DFT results

At the DFT-PBE level, MnNa$_{2}$Sb$_{2}$Zn in P$\bar{4}$m2 (+1% isotropic strain within the (001) plane) shows a net moment of 0.00 μB per atom.
According to SevenNet-0 (machine-learned potential), Al$_{5}$CuNi$_{3}$Ru in P4mm has a lowest optical phonon at the zone centre (negative if imaginary) of 54.46 cm⁻¹.
According to DFT (LDA), Ga$_{3}$NP$_{2}$ in P3m1 has a lowest optical phonon at the zone centre (negative if imaginary) of 70.94 cm⁻¹.
According to PBE+D4, alpha-quartz SiO2 in P3121 (-0.75% biaxial strain in the (0001) plane) (remark: doubtful) has a hole mass (harmonic mean over directions) of 3.443 m_e.
According to PET-OMAD-S+D3(BJ) (machine-learned potential), Ga$_{4}$Se$_{3}$Te in P3m1 (under uniaxial strain of -0.75% in the [1$\bar{1}$00] direction) has a volume of 24.0 Å³ per atom.
According to PET-OMat-S (machine-learned potential), CoAl (cobalt monoaluminide) in P2$_{1}$3 (+2.4% isotropic strain within the (111) plane) has a volume of 12.4 Å³ per atom.
At the RPBE level, Mo$_{2}$SSe$_{3}$ in P3m1 (+0.75% isotropic strain within the (0001) plane) shows a calculated smallest direct gap of 1.106 eV.
At the DFT-PBE level, In3NPAs in P3m1 shows a density of states within about 0.2 eV of the Fermi level of 0.127 states/eV per atom.
At the B3LYP level, Ge$_{3}$Si$_{2}$Sn in P3m1 (under uniaxial strain of -1% in the [0001] direction) shows a calculated band gap of 0.96 eV.
According to DFT-PBE, Ge$_{3}$O$_{8}$Pb in Immm has a calculated smallest direct gap of 0.210 eV.
At the SevenNet-l3i5 (machine-learned potential) level, FeO$_{3}$V in R3c ((0001)-plane biaxial strain: +3%, cell clamped out of plane) shows an energy relative to the unstrained cell of 10.64 meV/atom and a mean in-plane stress, positive in tension of 11.52 GPa.
According to revTPSS, BiO$_{6}$Pb$_{2}$Sc in Pmm2 (remark: doubtful: it includes the strain energy of another functional's geometry) has an energy of formation of -1.59 eV per atom.
According to WC, AgCoCuBi in P3m1 has a net moment of 0.22 μB per atom.
According to DFT-PBE, Al$_{2}$LaO$_{6}$Y in R32 (-1.6% isotropic strain within the (0001) plane) has a volume of 10.5 Å³ per atom.
According to DFT-PBEsol, BrIKLi in R3m (pressurized to 1.5 GPa) has a volume of 28.4 Å³ per atom.
According to GFN1-xTB (tight binding), TiN (titanium mononitride) (+0.8% isotropic strain within the (111) plane) has a volume of 9.3 Å³ per atom. As measured, unstrained TiN (Fm-3m) has a volume of 9.51 Å³/atom (diffraction).
At the DFT-PBEsol level, AlF$_{6}$LiMg in P312 shows a volume of 9.8 Å³ per atom.
According to MACE-MPA-0 (machine-learned potential), a sheet of InGaSSe (+2.4% uniaxial strain in its plane, at right angles to a shortest lattice vector) has an energy relative to the unstrained cell of 2.998 meV/atom and a uniaxial stress, positive in tension of 1.212 N/m.
At the DFT (LDA) level, In$_{3}$N$_{5}$Y$_{2}$ in R$\bar{3}$m (remark: doubtful) shows a hole mass (harmonic mean over directions) of 0.698 m_e.
According to DFT-PBE, CoNiPt in Imm2 (+2% isotropic strain within the (001) plane) has a net moment of 0.99 μB per atom.
At the SevenNet-l3i5 (machine-learned potential) level, Mo$_{3}$Nb in Cmmm shows a lowest optical phonon at the zone centre (negative if imaginary) of 73.13 cm⁻¹.
According to LDA (VWN), CdSeSnTe in Pmm2 has a density of states within about 0.2 eV of the Fermi level of 0.144 states/eV per atom.
According to DFT-PBEsol, TiNF (titanium nitride fluoride) in F$\bar{4}$3m (keeping the HfNF lattice) has a mean distance to the nearest neighbour of 2.217 Å and a mean distance from the Ti site to its 8 nearest neighbours of 2.217 Å.
At the DFT-r2SCAN level, alpha-HMnO$_{2}$ shows a largest spin moment on one atom of 3.135 μB.